Computed values

C20H14S2 (#14), at 2 GPa
functional: rVV10
volume: 9 Å³/atom
observed: C20H14S2 (P21/c) at ambient pressure: volume = 10.11 Å³/atom (93 K, diffraction)

C2H8MnN2O4Te2 (P21/c), at 8 GPa
functional: DFT-LDA
maximum atom-resolved spin moment: 4.326 μ_B

Ni2SiO4 (#227), -1.5% uniaxial strain along [111]
functional: DFT (PBEsol)
magnetic moment: 0.6 μB/atom

GeSn5N8 (F-43m)
functional: DFT (PBEsol)
νH: 0.254
Vickers hardness (empirical model): 16.22 GPa
polycrystalline longitudinal sound velocity: 6.683 km/s
aggregate shear-wave velocity VS: 3.838 km/s
Debye characteristic temperature from elastic data: 544.6 K